Simulation summary

At the PBEsol level, K2MgTiO4 (Pmm2) shows an E_f of -2.28 eV/atom. According to PBEsol, FePtNi6 (Cmcm) ((010) in-plane biaxial strain of +0.75%) has a mean atomic volume of 11.3 Å^3/atom. According to PBEsol, PbZn3Se2Te2 (Cm) ((010) in-plane biaxial strain of +1.2%) has a mean atomic volume of 28.1 Å^3/atom. According to r2SCAN+rVV10, cubic ZrO2 (at 9 gigapascals) has a mean atomic volume of 10.6 Å^3/atom. As measured, ZrO2 (Fm-3m) at ambient pressure has a volume of 10.99 Å³/atom (diffraction). At the SevenNet-0 (machine-learned potential) level, Al4PAs3 (Amm2) shows a frequency of the lowest Γ-point optical mode (negative values denote imaginary frequencies) of 87.65 cm⁻¹. At the r2SCAN+rVV10 level, GaBAsP (R3m) shows a crystallographic density D_x of 4.602 g/cm^3, a mean NN distance of 2.093 Å, a lattice parameter a of 3.609 Å, a unit-cell parameter c of 17.89 Å and a mean first-shell distance at the P site of 1.955 Å. According to PBEsol, CuAu-type PtNi (at 4 gigapascals) (remark: without LO-TO splitting) has a highest-frequency Γ mode without LO–TO splitting of 268 cm⁻¹. According to PBEsol, TiSiC2 (R3m) (+1.5% biaxial strain in the (0001) plane, other dimensions held) has an energy difference ΔE with respect to the unstrained lattice of 7.152 meV atom⁻¹ and an average in-plane stress (σ_xx + σ_yy)/2 (tensile > 0) of 6.471 GPa. According to PBEsol, ordered TiSi0.5Ge0.5 (P2/m) ((001) in-plane biaxial strain of +3%, no out-of-plane cell relaxation) has a frequency of the lowest Γ-point optical mode (negative values denote imaginary frequencies) of 73.01 cm⁻¹. According to PBE, VMoN2 (R-3m) (remark: doubtful) has a frequency of the lowest Γ-point optical mode (negative values denote imaginary frequencies) of 104.2 cm⁻¹. At the optB88-vdW level, ordered MoSe0.25Te1.75 (Pm) (+0.5% [100] uniaxial strain) shows a calculated band gap E_g of 0.00 eV. According to revTPSS, Bi2SbSe3 (P-3m1) has a density of states within about 0.2 eV of the Fermi energy of 0.553 states/eV per atom. At the PBE+D3 level, alpha-cristobalite SiO2 shows a relative energy vs. the P3121 polymorph of 16.15 meV atom⁻¹. At the PBE level, Zn2HfSnN4 (Pc) shows a d_min(N–first shell) of 2.057 Å and a maximum distance from N to its first-shell neighbors of 2.105 Å. According to SevenNet-0 (machine-learned potential), hexagonal ZnTe (P6_3mc) has a bulk modulus B of 43 GPa. In the lab, ZnTe (zincblende, F-43m) shows a bulk modulus of 52 GPa (powder, high-pressure XRD). According to PBE, ScNbGe4 (F222) (on the lattice of ScNbSi4) has a density of states within about 0.2 eV of the Fermi energy of 0.319 states/eV per atom. At the PBE level, PtNiGeSi (P2_1/m) (sheared by +4.5% between the [001] and [010] axes) shows a density of states within about 0.2 eV of the Fermi energy of 0.373 states/eV per atom, an energy difference ΔE with respect to the unstrained lattice of 5.456 meV atom⁻¹ and a shear stress component of 2.601 GPa. At the PBE level, skutterudite CoAs3 shows a mean atomic volume of 17.7 Å^3/atom. Measurements on it find a volume of 17.26 Å³/atom (diffraction). At the LDA level, PtNi5 (P2/m) shows a density of states within about 0.2 eV of the Fermi energy of 1.751 states/eV per atom, a near-E_F spin polarization of -74.47 % and a maximum atom-resolved spin moment of 0.740 μ_B. At the PBEsol level, Li2BeSiO4 (Pc) (uniaxial [010] strain of +2.25%, laterally clamped) shows a mean NN distance of 1.723 Å, a d_min(O–first shell) of 1.642 Å and a maximum distance from O to its first-shell neighbors of 1.678 Å. According to PBE+SOC, Mg7La (P4/mmm) ((001) in-plane biaxial strain of -2%) (remark: doubtful) has an electronic density of states at the Fermi level N(E_F) of 0.541 states/eV per atom. At the HSE06 level, In2GaAlAs4 (Pmm2) shows a calculated minimum vertical band gap of 1.135 eV. At the BLYP level, Co3NiFe4 (Im-3m) shows a density of states within about 0.2 eV of the Fermi energy of 1.119 states/eV per atom, a near-E_F spin polarization of -73.62 % and a maximum atom-resolved spin moment of 2.684 μ_B. At the rigid-ion Morse (force field) level, Mg2TiGeO6 (R3) ((0001) in-plane biaxial strain of +1%) shows an energy difference ΔE with respect to the unstrained lattice of 2.725 meV atom⁻¹ and an average in-plane stress (σ_xx + σ_yy)/2 (tensile > 0) of 4.210 GPa.